Calculated properties

formula & space group & case & experiment & method & remark & result \\
\hline
2H-silicon carbide & P63mc & uniaxial [0001] strain of -0.5% & unstrained SiC (phase not stated): hole mass 1 m_e & WC & - & hole mass (harmonic mean over directions) 0.788 m_e; energy relative to the unstrained cell 0.454 meV/atom; uniaxial stress, positive in tension -2.692 GPa \\
hexagonal cadmium selenide & - & - & band gap 1.74 eV (hexagonal) & r2SCAN+D3(BJ) & - & computed smallest direct gap 1.069 eV \\
ThCu2H2 & P6/mmm & - & - & MS2 & - & density of states within about 0.2 eV of the Fermi level 0.471 states/eV per atom \\
ordered Sn0.5Si0.5C & P63mc & shear strain of +1.5% between the [1-100] and [0001] directions & - & LDA & doubtful & mean electron mass 0.32 m_e \\
SrCu2O2 & I41/amd & -1.6% isotropic strain within the (001) plane & - & MACE-MPA-0 (machine-learned potential) & - & energy relative to the unstrained cell 2.160 meV/atom; mean in-plane stress, positive in tension -1.476 GPa \\
TaVO5 & I4mm & - & - & PW91 & - & computed smallest direct gap 0.151 eV \\
Sn4P3 & R-3m & +1.5% uniaxial strain along [11-20], other dimensions held & - & PBE & - & mean distance to the nearest neighbour 2.738 Å; shortest distance from Sn to its first shell of neighbours 2.691 Å; longest distance from Sn to its first shell of neighbours 3.004 Å \\
Ti2S3Se & - & sheet, +2% uniaxial strain along a shortest lattice vector & - & LDA & - & lattice constant a 3.355 Å; lattice constant b 5.660 Å; mean distance to the nearest neighbour 2.381 Å; height between the outermost atoms 3.105 Å; shortest distance from Ti to its first shell of neighbours 2.329 Å; longest distance from Ti to its first shell of neighbours 2.589 Å \\
KMnP & P4/nmm & -3% isotropic strain within the (001) plane & unstrained KMnP (P4/nmm): ordered moment 3.96 μB (powder, for Mn, 12 K, neutron diffraction) & PBE & not the ground state & density of states within about 0.2 eV of the Fermi level 0.648 states/eV per atom; spin polarisation near the Fermi level -34.32 %; largest spin moment on one atom 1.687 μB; energy relative to the unstrained cell 12.13 meV/atom; mean in-plane stress, positive in tension -2.402 GPa \\
AlIn2GaAs4 & P-42m & +0.8% uniaxial strain along [001] & - & SevenNet-l3i5 (machine-learned potential) & - & lowest optical phonon at the zone centre (negative if imaginary) 54.08 cm⁻¹ \\
L21 Fe2CoGa & Fm-3m & - & volume 11.99 Å³/atom (diffraction) & PET-OMat-S (machine-learned potential) & - & volume 11.9 Å³/atom \\
Hf2TiSe6 & P-3m1 & - & - & HSE06 & - & computed band gap 0.64 eV \\
ordered NiGe0.25Si0.75 & P21 & P = 4 GPa & - & PBEsol & - & longest distance from Ge to its first shell of neighbours 2.699 Å; change in volume -2.147 % \\
Ga2Al2SnO8 & C2/m & +2% biaxial strain in the (001) plane, other dimensions held & - & PBEsol & - & energy relative to the unstrained cell 9.839 meV/atom; mean in-plane stress, positive in tension 7.373 GPa \\
Ga6AlAs6Sb & Cm & +1.6% isotropic strain within the (001) plane & - & PBEsol & - & lattice constant a 13.70 Å; lattice constant b 4.136 Å; lattice constant c 12.04 Å; density 4.970 g/cm³; mean distance to the nearest neighbour 2.485 Å; shortest distance from Ga to its first shell of neighbours 2.472 Å \\
cubic barium zirconate & Pm-3m & uniaxial [001] strain of +2.25% & - & PBE & - & energy relative to the unstrained cell 5.507 meV/atom; uniaxial stress, positive in tension 5.176 GPa \\
Nb3VC4 & Pm-3m & - & - & rev-vdW-DF2 & - & volume 10.9 Å³/atom \\
SnGeSi2O8 & Cmmm & - & - & PBE & - & lattice constant a 6.207 Å; lattice constant b 6.371 Å; lattice constant c 5.785 Å; density 5.452 g/cm³; mean distance to the nearest neighbour 1.840 Å \\
strontianite (strontium carbonate) & - & - & - & rSCAN & - & mean electron mass 1.00 m_e \\
Co7Ni & Pmm2 & +1.5% isotropic strain within the (001) plane & - & PET-OMat-S (machine-learned potential) & - & volume 11.0 Å³/atom \\
CsCl-type MgSc & - & uniaxial [110] strain of -2% & - & PET-MAD-S 1.6 (machine-learned potential) & without LO-TO splitting & top optical phonon 283 cm-1 \\
Ba5Ta2V2O15 & P-3m1 & - & - & r2SCAN & - & largest spin moment on one atom 0.000 μB \\
YbSi & Cmcm & +1% isotropic strain within the (100) plane & YbSi (Cmcm): a = 4.19, c = 3.77 Å (on the paper's own axes); unstrained YbSi (Cmcm): density 8.169 g/cm³ (X-ray) & PBE & - & lattice constant a 4.476 Å; lattice constant b 10.77 Å; lattice constant c 3.915 Å; density 7.079 g/cm³; mean distance to the nearest neighbour 2.761 Å; shortest distance from Yb to its first shell of neighbours 3.068 Å \\
Ti4WC5 & R-3m & - & - & rSCAN & - & density of states within about 0.2 eV of the Fermi level 0.212 states/eV per atom \\